In₂B₂N₃P in Pmm2, No. 25, under 2 GPa / rev-vdW-DF2 / calculated VBM–CBM gap 0.40 eV
K6Cl5Br in Cmmm / GGA-PBE / calculated VBM–CBM gap 4.56 eV
In₆TeSSe₄, atomically thin sheet / PBE+D3(BJ) (remark: doubtful: a label or description may not fit the structure that was computed) / calculated VBM–CBM gap 1.18 eV
ordered SiAs₀.₅P₀.₅, atomically thin sheet, in-plane εxx = εyy = +4% / HSE / calculated VBM–CBM gap 2.14 eV
InGa3Se2S2 in P3m1, at 6 GPa / HSE06@PBE / calculated VBM–CBM gap 1.52 eV
ordered Sn₀.₅Ge₀.₅O in P4/nmm, No. 129, ε_biax = +1.6% in the (001) plane, all other strains zero / LDA (VWN) / calculated VBM–CBM gap 1.07 eV
InBNP in P3m1, -2.4% biaxial strain in the (0001) plane / PBE+D3 / calculated VBM–CBM gap 0.00 eV
scandium gallium aluminum nitride ScGa₃Al₂N₆ in P3m1, No. 156, under 8 GPa / GGA-PBE / calculated VBM–CBM gap 2.78 eV
rock-salt YTe in Fm-3m / PBEsol+SOC / calculated VBM–CBM gap 0.00 eV; vs expt.: band gap = 0 eV (a metal, no gap)
scandium aluminum oxide Sc₃AlO₆ in R3, No. 146 / GGA-PBE / calculated VBM–CBM gap 4.42 eV
ordered Ba₀.₅Sr₀.₅TiO₃ in I4mm, No. 107 / rSCAN / calculated VBM–CBM gap 2.15 eV; vs expt.: Ba0.5Sr0.5TiO3 (alloy, Pm-3m): optical gap = 3.96 eV (film)
MnCo₇ intermetallic in P4/mmm, No. 123, ε_biax = +2.4% in the (001) plane, all other strains zero / GGA-PBE / calculated VBM–CBM gap 0.00 eV
ordered AlIn₀.₅Ga₀.₅O₃ in R3, No. 146 / GLLB-SC / calculated VBM–CBM gap 5.46 eV
tungsten(IV) sulfide (WS₂), atomically thin sheet / HSE06@PBE / calculated VBM–CBM gap 2.49 eV
zirconium silicon sulfide (ZrSiS) in P4/nmm, No. 129, +1.6% axial strain along [100] at fixed cross-section / HSE / calculated VBM–CBM gap 0.00 eV; vs expt.: unstrained ZrSiS (tetragonal layered, P4/nmm): band gap = 0 eV (metallic, no gap)
ordered Hf₁.₅Ti₁.₅Al₃C₅ in P3m1, No. 156, under 10 GPa / rSCAN / calculated VBM–CBM gap 0.00 eV
copper chromium telluride CuCrTe₂ in P3̄m1, No. 164 / HSE03 / calculated VBM–CBM gap 0.00 eV
AlB₃N₄ in R3m, No. 160 / PBE+D3 / calculated VBM–CBM gap 2.99 eV
aluminium thiophosphate (AlPS₄) in P4̄2c, No. 112, ε_biax = +2.4% in the (001) plane, all other strains zero / HSE / calculated VBM–CBM gap 3.66 eV
Zr₃GeO₈ in Amm2, No. 38, at the lattice parameters of Zr₃HfO₈ / HSE06@PBE / calculated VBM–CBM gap 3.70 eV
lanthanum yttrium aluminum oxide LaYAl₂O₆ in I4̄2m, No. 121, (001) in-plane biaxial strain of -1.5% / HSE06@PBE / calculated VBM–CBM gap 5.28 eV
Ge2Si in P-3m1 / HSE / calculated VBM–CBM gap 1.08 eV
ZnGeCl₆ in R3̄, No. 148, at the lattice parameters of ZnSnCl₆ / HSE06@PBE / calculated VBM–CBM gap 2.21 eV
rock-salt indium mononitride, (001) in-plane biaxial strain of -1.5% / GGA-PBE (remark: doubtful: the gap is so narrow that the bands may be crossed or inverted) / calculated VBM–CBM gap 0.09 eV; vs expt.: InN (phase not stated): band gap = 0.7 eV (298 K, low doping, approximate)
AgCuAl in P3m1, +1.2% uniaxial strain along [0001] / GGA-PBEsol / calculated VBM–CBM gap 0.00 eV
Rb2HI in P4/mmm, at 1 GPa / GGA-PBEsol / calculated VBM–CBM gap 2.62 eV
cadmium selenate (CdSeO₄) in Cmcm, No. 63 / r²SCAN / calculated VBM–CBM gap 2.67 eV
RuPdZnPb intermetallic in P4mm, No. 99, (001) in-plane biaxial strain of +0.8% / GGA-PBEsol / calculated VBM–CBM gap 0.00 eV
PdSe2 in Pa-3, -2.4% uniaxial strain along [110] / GGA-PBE / calculated VBM–CBM gap 0.00 eV; vs expt.: unstrained PdSe2 (Pbca): band gap = 0.4 eV (thermal gap)
HfSi₃O₈ in P2/m, No. 10 / PBE0@PBE / calculated VBM–CBM gap 4.45 eV
NbWAl₆ intermetallic in P4/mmm, No. 123, under 16 GPa / r²SCAN / calculated VBM–CBM gap 0.00 eV
ordered In₀.₅Al₀.₅BSb₂ in Cm, No. 8, (001) in-plane biaxial strain of -1% / GGA-PBE / calculated VBM–CBM gap 0.00 eV